DFT results

crystal & symmetry & theory & ΔHf [eV atom⁻¹] & expt. \\
\hline
LiNiMoCl₆ & P222₁ & r2SCAN+U+rVV10 & -1.3 & - \\
EuGa₂H₈ & P1̄ & r2SCAN & -0.2 & - \\
Zn₂(NH₂)F₃ & C2 & r2SCAN & -1.6 & - \\
Pb₂Hf₅O₁₂ & C2 & PBE & -2.9 & - \\
U₃Ir₃Zn₃H₂ & P6̄2m & r2SCAN & -0.4 & - \\
ThMn₂Si₂ & I4/mmm & r2SCAN+rVV10 & -0.7 & - \\
Mg₂SnTe₄ & I4̄ & PBE & -0.5 & - \\
Ba2HfP2S & P-3m1 & r2SCAN+rVV10 & -1.6 & - \\
Tm₃Mg & Fm3̄m & PBE & 0.1 & - \\
K₂PtBr₆ & P2₁/c & r2SCAN+rVV10 & -1.1 & K2PtBr6 (Fm-3m): formation enthalpy = -1040 kJ/mol (single crystal, 298 K) \\
CaCu5-type YNi₅ & - & r2SCAN & -0.3 & formation enthalpy = -204.6 kJ/mol, or -0.3534 eV/atom (298 K, experimental value quoted from Pasturel et al.) \\
Li3Fe2(PO4)3 & R-3 & r2SCAN+U & -2.4 & - \\